| Crystal | Symmetry | Theory | Result | experimental value |
|---|---|---|---|---|
| AuLaSrSeS2 | Cmcm | r2SCAN+rVV10 | modulus of the lanthanum nuclear quadrupole coupling e²Qq/h 18.7 MHz; La NQR frequency ν_NQR (highest line) 3.90 MHz; principal component of the electric field gradient at the selenium site -15.8 ×10²¹ V/m²; (V_xx − V_yy)/V_zz at the Se site 0.44; principal component of the electric field gradient at the sulfur site 9.81 ×10²¹ V/m²; (V_xx − V_yy)/V_zz at the S site 0.03 | - |
| C18H26N2Se2Sn | C2 | r2SCAN+rVV10 | shortest H–C bond length 1.08 Å; shortest N–C bond length 1.34 Å; C–C nearest-neighbor distance 1.39 Å; shortest C–Se bond length 1.89 Å; shortest Sn–C bond length 2.23 Å | - |
| Co2Ta2O7 (cobalt tantalum oxide) | C2/m | r2SCAN+U | ΔE_f -2.42 eV atom⁻¹ | - |
| Zn4MnSe5 (zinc manganese selenide) | P3m1 | HSE06 | calculated direct gap E_g^dir 2.34 eV | - |
| Ge2AsTe3 | Immm | r2SCAN+rVV10 | shortest As–Te bond length 2.94 Å; shortest Ge–Te bond length 2.94 Å | - |
| Ca-Pd-Cu compound Ca3Pd3Cu | Cmcm | r²SCAN | resistivity–mean free path product along the worst axis 22.5 ×10⁻¹⁶ Ω m² | - |
| scheelite-type VScO4 | I4_1/a | r²SCAN | dE_g/dP 1.7 meV/GPa; calculated band-gap deformation potential dE_g/d ln V -0.30 eV; calculated direct-gap volume deformation potential a_V -0.30 eV; bulk modulus (K) 172 GPa | VScO4 (zircon, I41/amd): bulk modulus 178 GPa (300 K, high-pressure powder XRD) |
| V-Rh-Pt compound VRhPt6 | P4/mmm | r²SCAN | average Bader volume of V 8.9 Å3; average Bader volume of Rh 13.7 Å3; average Bader volume of Pt 16.0 Å3 | - |